hexagonal Laves phase CaMg₂ was studied in GGA-PBE, where its volume equals 28.2 Å³/atom. In experiments on CaMg2 (P63/mmc), the volume is 28.74 Å³/atom (293 K, diffraction).

Within PBE+D3(BJ), orthorhombic InB₃N₃P (Pmm2, #25) is found to have a volume of 12.7 Å³/atom.

rhombohedral ordered RbCl₀.₅I₀.₅ (R3̄m, #166) was studied in GGA-PBEsol, where its lowest zone-center optical phonon frequency (negative if imaginary) equals 62.95 cm^-1.

hexagonal Re (P6₃/mmc, #194) (+2% uniaxial strain along [0001]) was studied in PET-MAD-S 1.6 (machine-learned potential), where its volume equals 14.9 Å³/atom.